Computed values

| Formula | Space group | Functional | Remark | Result | experiment |
|---|---|---|---|---|---|
| Pb1 S1 Se4 Zn4 | R3m, rhombohedral | GGA-PBEsol | - | formation energy -0.43 eV per atom | - |
| thallium(I) hexafluoroantimonate | R-3, rhombohedral | PET-MAD-S 1.6 (machine-learned potential) | without LO-TO splitting | highest zone-center phonon 627 cm⁻¹ | - |
| lead zirconium oxide | R-3, rhombohedral | GGA-PBEsol | doubtful: two programs disagree under PBEsol | volume 16.3 Å³ per atom | PbZrO3 (Pbam): volume = 14.25 Å³/atom (300 K, diffraction) |
| zirconium tin oxide (ZrSnO4) | Pmmm, orthorhombic | r²SCAN50 | doubtful: it includes the strain energy of another functional's geometry | energy relative to the I41md order -21.23 meV/atom | - |
| disodium dimolybdate | P-1, triclinic | HSE | - | elastic Debye temperature 252.3 K | - |
| Ir1 O6 P1 Rb1 | P312, trigonal | r²SCAN | - | density 5.121 g/cm³; mean distance to the nearest neighbour 1.864 Å; lattice constant a 4.888 Å; lattice constant c 6.341 Å; mean distance from the P site to its 6 nearest neighbours 1.710 Å | - |
| Sc5Ir6Al | Immm | r²SCAN | - | formation energy -1.11 eV per atom | - |
| AuRhO2 | P63/mmc | r²SCANh | - | theoretical smallest direct gap 2.444 eV | - |